Simulation summary

In experiments on BaZr0.5Sn0.5O3 (alloy, Pm-3m), the band gap is 4.2 eV (UV-vis diffuse reflectance at room temperature). DFT-LDA gives tetragonal SnZrBa2O6 (P4/mmm) a calculated lowest direct bandgap of 2.060 eV.
LAK gives trigonal WNbS3Se (P3m1) (+2.4% equibiaxial strain in (0001)) (remark: doubtful: the average over energy may be far from the value at the Fermi level itself, and can even change the other way) a DOS within ~0.2 eV of EF of 0.469 states/eV per atom.
In the lab, SnNiCu2 (alloy, Fm-3m) shows a formation enthalpy of -56.39 kJ/mol, or -0.1461 eV/atom (298 K, tin solution drop calorimetry). SevenNet-0 (machine-learned potential) predicts that orthorhombic SnNiCu2 (Amm2) has an E_f of -0.1 eV per atom.
DFT-LDA predicts that monoclinic ordered ZnS0.6Se0.4 (Cm) has a hole effective mass (harmonic mean over directions) of 0.318 m_0.
DFT-LDA gives KLiTaNbO6 (R3) a calculated band gap of 2.6 eV.
GGA-PBE gives tetragonal ordered Cs0.25Rb0.75Cl0.5Br0.5 (I4/mmm) an average volume per atom of 42 Å³/atom.
PET-OMat-S (machine-learned potential) gives In4Al2P3Sb3 (Cm) (+1.2% uniaxial strain along [100]) a strain energy per atom of 0.813 meV atom⁻¹ and a uniaxial stress σ (positive in tension) of 0.741 GPa.
PBE+D3(BJ) gives trigonal ordered WSnS1.5Se2.5 (P3m1) an E_f of -0.3 eV per atom.
GGA-PBEsol gives monoclinic ordered Sn0.5Si0.5O2 (P2) ((100)-plane biaxial strain: +1.6%, cell clamped out of plane) a strain energy per atom of 1.288 meV atom⁻¹ and an average of the two in-plane principal stresses (tension taken as positive) of 1.173 GPa.
HSE06@PBE predicts that a sheet of molybdenum ditelluride has a calculated band gap of 1.5 eV.
PBE+D4 predicts that trigonal ordered InTe0.25Se0.5S0.25 (P3m1) has an E_f of -0.5 eV per atom.
r²SCAN gives monoclinic WNa3N3 (Cc) ((010)-plane biaxial strain: +1.5%, cell clamped out of plane) a me* of 0.73 m_0.
r²SCAN predicts that half-Heusler niobium iron antimonide has a bulk elastic modulus of 180 GPa.
GGA-PBE gives trigonal K3Cl2Br (P-3m1) (-1% equibiaxial strain in (0001)) (remark: without LO-TO splitting) an ω_max(Γ) of 126 cm-1.
vdW-DF predicts that orthorhombic Sn2ZrPb3O9 (Pmm2) has a me* of 0.36 m_0.
GGA-PBE gives monoclinic ordered Zr0.25Ti0.75Si0.5Ge0.5 (Pm) (pressure: 12 GPa) an average volume per atom of 15 Å³/atom.
PET-OMAD-S (machine-learned potential) predicts that Al8PAs7 (Pm) has a θD from the mean sound velocity of 378.5 K.
LAK gives monoclinic HfSn2GeN4 (Cm) a calculated band gap of 1.7 eV.
GGA-PBE predicts that GeSiO4 (I-4) (-1.5% biaxial strain in the (110) plane) has a lattice constant c of 7.405 Å, a crystallographic density Dx of 2.929 g cm⁻³, an average nearest-neighbor distance of 1.667 Å, a shortest Ge–X distance (X in the first shell) of 1.770 Å, a largest Ge–ligand distance in the first coordination shell of 1.770 Å and a lattice strain Δd/d0 of the (110) planes of 0.896 %.
MACE-MPA-0 (machine-learned potential) gives monoclinic PbMgLi4O4 (C2/m) a bulk elastic modulus of 72 GPa.
GGA-PBEsol gives tetragonal PbZnSc2 (P4/mmm) a DOS within ~0.2 eV of EF of 0.644 states/eV per atom and a mean Fermi velocity ⟨vF⟩ of 3.152 10⁵ m/s.
SevenNet-0 (machine-learned potential) predicts that trigonal YLa5O9 (P3m1) has an average volume per atom of 16 Å³/atom.
GFN1-xTB (tight binding) gives monoclinic ordered InP0.75As0.25 (Pm) an average volume per atom of 27 Å³/atom.
GGA-PBEsol gives Sc2InBN4 (P4/mmm) an average volume per atom of 11 Å³/atom.